DFT results

| formula | symmetry | system | theory | result | experiment |
|---|---|---|---|---|---|
| montroydite (mercury oxide) | - | - | PBE+D3 | hole mass (harmonic mean over directions) 1.298 m_e | - |
| Ti$_5$Nb$_2$NiSi$_8$ | Pm | (001) biaxial strain, ε$_∥$ = +2%, ε$_⊥$ = 0 | PBEsol | mean distance to the nearest neighbour 2.459 Å; shortest distance from Nb to its first shell of neighbours 2.547 Å; longest distance from Nb to its first shell of neighbours 2.784 Å | - |
| In$_4$AlSb$_5$ | Imm2 | external pressure of 1.5 GPa | PBEsol | longest distance from In to its first shell of neighbours 2.799 Å; change in volume -3.157 % | - |
| SiGe | Pmma | (010)-plane biaxial strain: +3% | PBEsol | longest distance from Si to its first shell of neighbours 2.428 Å; strain normal to the (010) plane -1.326 % | - |
| In7NP3As3 | Imm2 | +0.75% biaxial strain in the (001) plane | SevenNet-l3i5+D3(BJ) (machine-learned potential) | volume 25.1 Å³/atom | - |
| yttrium orthoaluminate perovskite | - | - | PBE | calculated smallest direct gap 5.693 eV | - |
| W$_2$MoReSe$_8$ | P3m1 | (10-10)-plane biaxial strain: -2.25% | LAK | magnetic moment 0.08 μB/atom | - |
| rock-salt yttrium monosulfide | - | - | PET-OMAD-S (machine-learned potential) | bulk modulus 96 GPa | bulk modulus = 96.95 GPa (single crystal, from ultrasonic single-crystal elastic constants) |